Calculated properties

crystal & case & experiment & theory & mean atomic volume [A^3/atom] \\
\hline
antiperovskite InNSc3 & under 1.5 GPa & InNSc3 (Pm-3m) at ambient pressure: volume 17.60 Å³/atom (diffraction) & WC & 17.0 \\